Calculated properties

| crystal | space group | system | theory | remark | result | expt. |
|---|---|---|---|---|---|---|
| monoclinic Ba2Cu2STeSe | Cm | (001) in-plane biaxial strain of -1% | M06-2X | - | theoretical band-gap energy 4.10 eV | - |
| hexagonal HgGaSe | P-6m2 | - | MACE-MPA-0 (machine-learned potential) | - | cell volume per atom 31.5 Å³ per atom | - |
| tetragonal SrMgAl3 | I-4m2 | - | DFT (PBEsol) | - | bulk modulus B0 51 GPa | - |
| SrCaGe2TeS3 | Pm | - | PET-OMat-S (machine-learned potential) | - | bulk modulus B0 26 GPa | - |
| tetragonal FePt | P4/nmm | - | DFT (r2SCAN) | doubtful: it relaxed to a cell whose proportions differ from the given one's by over 8% | cell volume per atom 13.9 Å³ per atom | FePt (P4/mmm): volume = 13.80 Å³/atom (diffraction) |
| HfSnSi2CGe3 | Cm | - | DFT (PBEsol) | - | cell volume per atom 19.6 Å³ per atom | - |
| HfIrCu | Cmcm | +1.6% biaxial strain in the (010) plane | HSE12+SOC | - | cell volume per atom 16.4 Å³ per atom | - |
| trigonal GaGeP | P3m1 | +3% shear deformation between [0001] and [11-20] | Hartree-Fock+SOC | - | theoretical min. direct gap 6.907 eV | - |